DFT results

Q: What does PBEsol give for MgMoCu2 [P4/mmm]?
A: The ΔHf is 0.14 eV per atom.

Q: What does r2SCAN+rVV10 give for GeS [P3m1] (+1% biaxial strain in the (0001) plane)?
A: The mean atomic volume is 23.8 Å³ per atom.
In experiments on unstrained GeS (Pnma), the volume is 20.54 Å³/atom (diffraction).

Task: estimate the LDA result for Co₂GaBiO₆ [R3, rhombohedral] (remark: not the ground state; doubtful: it includes the strain energy of another functional's geometry).
Answer: ΔHf -1.53 eV per atom

Task: estimate the GLLB-SC result for LiGaSeS [I2₁2₁2₁, orthorhombic] (+1.5% biaxial strain parallel to (001), zero out-of-plane strain).
Answer: calculated Eg (direct) 4.246 eV